rhombohedral potassium iodate
functional: DFT-r2SCAN
mean atomic volume: 18 Å³ per atom
observed: KIO3 (P1): volume 17.76 Å³/atom (diffraction)

VRbB2O6 in Cc
functional: DFT (LDA)
mean atomic volume: 12 Å³ per atom

Br2O in I41/amd
functional: r2SCAN+rVV10
mean atomic volume: 23 Å³ per atom

AuCN in R3m
functional: DFT-r2SCAN
mean atomic volume: 20 Å³ per atom

cubic mercury(II) fluoride
functional: r2SCAN+D4
mean atomic volume: 14 Å³ per atom
observed: volume 14.17 Å³/atom (diffraction)

CrScS3 in R3c
functional: r2SCAN+rVV10
mean atomic volume: 19 Å³ per atom

Zr7P6Te2 in P-3m1
functional: r2SCAN+rVV10
mean atomic volume: 21 Å³ per atom

Na2GeSeCl2 in Pmn21
functional: r2SCAN+rVV10
mean atomic volume: 23 Å³ per atom